Computed values

At the PBEsol level, a boron-on-nitrogen substitution (site 3 of 3) in rhombohedral ordered Hf0.2Zr0.8N [R-3m, no. 166] (5% B substitution) shows a cell parameter a of 3.219 Å, a c-axis lattice parameter of 39.54 Å, an avg. dopant–NN distance (6 neighbors) of 2.289 Å and a relative change in volume per atom of 0.952 %.
At the LDA level, orthorhombic Sc2AlInN4 [Pmm2, no. 25] shows an average distance from Al to its 6 nearest neighbors of 2.153 Å.
According to PBE, a (101)-oriented surface of L10 iron platinum [P4/mmm, no. 123] (4.4 Å thin film) has a magnetization M of 1.81 μB per atom.
According to HSE06@PBE, a (10-10)-oriented surface of hexagonal InGaO3 [P63/mmc, no. 194] (5.8 Å thin film) has an ionization potential (IP) of 7.61 eV.
According to WC, fcc gold has a DOS within ~0.4 eV of EF of 0.305 states/eV per atom.
At the PBE level, As substituting for Ge (site 3 of 3) in Ge3Si5 [P3m1] (1 in 12) shows a cell parameter a of 3.936 Å, a c-axis lattice parameter of 12.93 Å, an avg. dopant–NN distance (4 neighbors) of 2.464 Å and a relative change in volume per atom of 0.070 %.
At the MACE-MPA-0+D3(BJ) (machine-learned potential) level, a (010)-oriented surface of ferroelectric sodium nitrite (10.8 Å thin film) shows an E_surf of 0.55 J/m2.
At the MS2 level, trigonal ordered Ta0.5Nb0.5C [P3m1, no. 156] shows a DOS within ~0.4 eV of EF of 0.732 states/eV per atom.
According to PBEsol, SnSi [I-4m2] has a mass density of 4.580 g/cc, an average nearest-neighbour interatomic distance of 2.540 Å, a cell parameter a of 4.208 Å, a c-axis lattice parameter of 18.03 Å and an average distance from Si to its 4 nearest neighbors of 2.489 Å.
At the PBE level, a (001) film of NiP2 (about 14 Å thick, with Se for the outermost P) shows a DOS within ~0.2 eV of EF of 0.348 states/eV per atom.
At the PBE level, a cerium-on-lanthanum substitution (7-fold site) in orthorhombic lanthanum dititanate [Cmc21, no. 36] (1/8 substitution) shows a total spin magnetic moment of the cell of 0.999 μ_B and a maximum local spin moment of 0.734 μ_B.
At the LDA+U level, a (010)-oriented surface of monoclinic TaVO5 [P21/m, no. 11] (3.7 Å thin film) shows a CBM depth below vacuum of 5.01 eV.
At the r2SCAN level, a neutral zirconium-site vacancy (site 1 of 2) in monoclinic ordered Hf0.4Zr0.6N [C2/m, no. 12] (30-atom simulation cell) shows an avg. 1NN radial relaxation around the defect (+ outward, − inward) of 0.085 Å and a largest displacement magnitude among host-lattice atoms of 0.118 Å.
At the MACE-MPA-0 (machine-learned potential) level, a nitrogen-on-carbon substitution (site 3 of 3) in rhombohedral Hf8C5 [R-3m, no. 166] (1/10 substitution) shows a substitution energy E_sub of -1.86 eV.
At the HSE06+D3(BJ) level, trigonal InGaAlN3 [P3m1, no. 156] shows a calculated width of the largest electronic gap close to EF of 1.900 eV and a calculated electronic gap between occupied and empty levels of 1.900 eV.
At the PBEsol level, a (110)-cut slab of gallium monoarsenide (GaAs) (≈8-Å-thick layer) shows a calculated band gap of 0.96 eV.
At the B3LYP level, a neutral carbon-on-silicon antisite defect (site 1 of 5) in trigonal SnSi5C6 [P3m1, no. 156] (36-atom simulation cell) shows a calculated width of the largest electronic gap close to EF of 2.164 eV and a calculated electronic gap between occupied and empty levels of 2.164 eV.
According to LDA, antimony at a substitutional site in trigonal elemental selenium (Se) [P3121, no. 152] (1/27 substitution) (remark: doubtful: it includes the strain energy of another functional's geometry) has a substitution energy E_sub of -0.07 eV.
According to RPBE, a (010)-cut slab of FeCoB2 (around 8 Å in thickness, indices relative to the ordered structure's axes, outermost Fe exchanged for Mn) has a work function of 4.40 eV.
In the lab, ZrO2 (P21/c) shows a = 5.147, b = 5.204, c = 5.313 Å (X-ray powder diffraction, on the paper's own axes). According to PBEsol, baddeleyite (zirconium(IV) oxide) has a cell parameter a of 5.129 Å, a b-axis lattice constant of 5.212 Å and a c-axis lattice parameter of 5.296 Å.
As measured, TaNO (P21/c) has a volume of 10.66 Å³/atom (diffraction). According to SevenNet-l3i5 (machine-learned potential), baddeleyite-type TaNO has a volume of 10.9 Å^3/atom.
According to r2SCAN, a copper-on-silicon substitution in tetragonal NbSiAs [P4/nmm, no. 129] (1/8 substitution) has a cell parameter a of 3.490 Å, a c-axis lattice parameter of 7.954 Å, an avg. dopant–NN distance (8 neighbors) of 2.556 Å and a relative change in volume per atom of -0.245 %.
At the PBE level, monoclinic InGa2Al3P6 [Cm, no. 8] shows a mass density of 3.323 g/cc, an average nearest-neighbour interatomic distance of 2.394 Å, a cell parameter a of 6.834 Å, a b-axis lattice constant of 11.84 Å, a c-axis lattice parameter of 6.826 Å and a conventional unit cell angle β of 109.5 °.
At the PBEsol level, the neutral hydrogen interstitial in monoclinic Na3Cr3GeO8 [P2/m, no. 10] (30-atom simulation cell) shows a total spin magnetic moment of the cell of 5 μ_B and a maximum local spin moment of 2.608 μ_B.